Simulation summary

formula & space group & theory & remark & result & observed \\
\hline
diruthenium trisilicide (Ru2Si3) & Pbcn & BEEF-vdW & - & formation energy -0.58 eV/atom & - \\
CdCl2-type nickelous chloride & - & r²SCAN-L & - & formation energy -0.96 eV/atom & formation enthalpy -1.05 eV/atom (trigonal, 298 K) \\
rock-salt europium sulphide & - & PBE+D3 & - & isotropic shear modulus 42.8 GPa; isotropic Young's modulus 103 GPa; isotropic Poisson's ratio 0.201; elastic constant C11 158 GPa; elastic constant C12 6.8 GPa; elastic constant C13 6.8 GPa & C11 131 GPa (cubic, 77 K), C12 11 GPa (cubic, 77 K) \\
bixbyite-type dithulium trisulfide & - & AM05 & 4f levels left out & theoretical band gap 2.13 eV & Tm2S3 (cubic): band gap 2.43 eV \\
Tl3TaS4 & I-43m & r²SCAN+rVV10 & - & volume 28.0 Å³/atom & volume 28.20 Å³/atom (diffraction) \\
C14 HfAl2 & P6_3/mmc & PBE+D3 & - & volume 16.8 Å³/atom & - \\
sillenite-type Bi12TiO20 & - & BEEF-vdW & - & theoretical least direct gap 2.87 eV & - \\
brown phase BaNd2CuO5 & - & HSE06+D3 & - & static dielectric constant 19.2 & static permittivity 22.1 (ceramic, microwave frequency) \\
B11 ZrAg & P4/nmm & GGA-PBEsol & - & lattice constant c 6.525 Å & a = 3.468, c = 6.603 Å (diffraction) \\
BiMnO3 & C2/c & r²SCAN+U, harmonic & with Born charges and ε∞ in PBEsol+U & highest phonon at Γ with LO-TO splitting 607 cm⁻¹ & - \\
lithium azide (LiN3) & C2/m & r²SCANh & - & elastic constant C33 152 GPa; elastic constant C44 3.2 GPa; elastic constant C66 21.6 GPa & - \\
Cu2MgSiS4 & Pmn21 & r²SCAN+rVV10 & - & formation energy -0.85 eV/atom & - \\